First-principles data

Nb2W [I4/mmm]
functional: r²SCAN
electronic DOS at the Fermi energy: 0.99 per eV per atom

Ag2Ga3Al3 [C2/m]
functional: r²SCAN
optical reflectivity R at 450 nm: 83 %
optical reflectivity R at 550 nm: 81 %
optical reflectivity R at 633 nm: 82 %
optical reflectivity R at 650 nm: 82 %

Tl3Y2PuS6 [C2/m]
functional: r2SCAN+rVV10 shifted to the HSE06 gap
refractive index for 589 nm light polarised at an angle of 38° to the b-axis: 2.61
refractive index for 589 nm light polarised at an angle of 42° to the a-axis: 2.62
refractive index n for 589 nm light polarised at 38° to the c axis: 2.62

U2N2S [P-3m1]
functional: r²SCAN
magnitude of the S quadrupole coupling constant: 1.48 MHz
highest pure quadrupole resonance frequency of sulfur: 0.740 MHz

Ti4CN3 [P2/c]
functional: r²SCAN
elastic constant C44: 217 GPa
elastic constant C55: 210 GPa
elastic constant C66: 204 GPa
elastic constant C15: -9.2 GPa
elastic constant C25: 15.1 GPa
elastic constant C35: 2.5 GPa

Y2Pd3GaAl4 [P-4m2]
functional: r²SCAN
ε_1 at 633 nm: -9.5
imaginary part of the dielectric function at 633 nm: 11

AlN [R3m]
functional: r²SCAN
atomic volume: 10.4 Å³ per atom
measured: AlN (P63mc): volume = 10.43 Å³/atom (diffraction)

NbCl5 [P21/c]
functional: r2SCAN+rVV10
energy above the convex hull: 0.0 meV atom⁻¹
cohesive energy of the solid: 3.80 eV per atom
ρ_calc: 2.86 g cm⁻³
measured: NbCl5 (monoclinic, C2/m): density = 2.78 g/cm³ (298 K)

RhSn2 [I4/mcm]
functional: r²SCAN
mean Bader basin volume V_Bader of Rh: 18.5 Å^3
mean Bader basin volume V_Bader of Sn: 20.3 Å^3

CeFe2TiO6 [P21/c]
functional: r2SCAN+U
electron occupation of the 3d subshell per titanium atom: 1.9
centre of gravity of the occupied Ti 3d states with respect to the top of the valence band: -4.39 eV
electron occupation of the 2p subshell per oxygen atom: 4.9
centre of gravity of the occupied O 2p states with respect to the top of the valence band: -3.57 eV

Eu2NiMnO6 [P21/c]
functional: r2SCAN+U
energy above the convex hull: 0.0 meV atom⁻¹
ρ_calc: 7.66 g cm⁻³

Ba8BiSb3Br4 [R-3m]
functional: r2SCAN+rVV10
electron occupation of the 5p subshell per barium atom: 6.0
centre of gravity of the occupied Ba 5p states with respect to the top of the valence band: -13.38 eV
electron occupation of the 6s subshell per bismuth atom: 1.8
centre of gravity of the occupied Bi 6s states with respect to the top of the valence band: -8.98 eV
electron occupation of the 6p subshell per bismuth atom: 5.0
centre of gravity of the occupied Bi 6p states with respect to the top of the valence band: -0.43 eV

Y3Mg3PtSi2 [P-62m]
functional: r²SCAN
shear modulus G: 56.2 GPa
E-modulus: 137 GPa
lateral contraction ratio ν: 0.22
ρ_calc: 5.10 g cm⁻³
incompressibility K: 80.8 GPa
universal elastic anisotropy index: 0.40

SrAgIn6 [P4/mmm]
functional: r²SCAN
compression modulus: 46 GPa

NdPaN2Se [I4mm]
functional: r²SCAN
ΔH_f: -2.00 eV per atom

Hf2NiZnN [P4/nmm]
functional: r²SCAN
unscreened Drude plasma energy: 4.87 eV
smallest eigenvalue of the unscreened plasma frequency tensor: 1.40 eV
lowest plasmon frequency: 15.77 eV
plasmonic quality factor −ε_1/ε_2 at 633 nm: 0.12
solar absorptance of an opaque sample: 38 %
T_vis of a 10 nm film: 27 %